Calculated properties

demicheleite-(Cl) (BiClS) (Pnma), on the r2SCAN+rVV10 structure
functional: r2SCAN+rVV10 with independent particles and HSE06's gap, where absorption reaches 1 per μm
remark: by direct transitions alone, 0.40 eV above the indirect gap
theoretical optical gap: 2.95 eV
expt.: band gap 1.89 eV (experimental value quoted from Springer Materials)

hexagonal Mo3Ni2O8 (P6_3mc)
functional: PBE+D3
remark: D3 may have made this false
theoretical band gap: 0.36 eV
expt.: band gap 1.7 eV (polar hexagonal A2Mo3O8 (kamiokite type), single crystal, optical transmittance)

zero-dimensional perovskite Br6Cs4Pb (R-3c), on the r2SCAN+rVV10 structure
functional: DD-RSH-CAM with spin-orbit coupling
theoretical least direct gap: 5.45 eV
expt.: optical gap 3.94 eV (single crystal, 295 K, optical absorption)

Sr2SnS3F2 (Pnma)
functional: revPBE+D3
lattice constant a: 5.912 Å
lattice constant b: 19.016 Å
lattice constant c: 5.887 Å
expt.: a = 5.936, b = 18.842, c = 5.949 Å (diffraction, on the paper's own axes)

tetragonal CeCoIn5 (P4/mmm)
functional: r2SCANh
volume: 23.4 Å³ per atom
expt.: volume 22.80 Å³/atom (diffraction)

trigonal Nb4O15Sr5 (P-3c1)
functional: BLYP
formation energy: -3.09 eV per atom

trigonal In3Pd2 (P-3m1)
functional: r2SCAN+D4
formation energy: -0.56 eV per atom
expt.: formation enthalpy -285 kJ/mol, or -0.5908 eV/atom (300 K, high-temperature direct drop calorimetry)

monoclinic Mo4O15Y2 (P2_1/c)
functional: r2SCAN meta-GGA
formation energy: -2.62 eV per atom

CaBi2 (Cmcm)
functional: HSE06+D3
formation energy: -0.69 eV per atom

dolomite CaMg(CO3)2 (R-3)
functional: HSE06 hybrid DFT
remark: of the electrons alone, at long wavelengths
refractive index: 1.60
birefringence: 0.163
expt.: refractive index 1.64 (dolomite, orientation-averaged, visible, relative to air), size of the birefringence 0.179 (dolomite, at 589 nm, uniaxial negative)

hcp Mg (P6_3/mmc)
functional: SCAN
remark: without LO-TO splitting
highest zone-center phonon frequency: 241 cm⁻¹
expt.: highest zone-centre phonon 7.23 THz, or 241 cm⁻¹ (hcp, 290 K, Γ3+ mode, from force-constant fit to measured phonon data)

chalcopyrite GaLiTe2
functional: MS2
formation energy: -0.65 eV per atom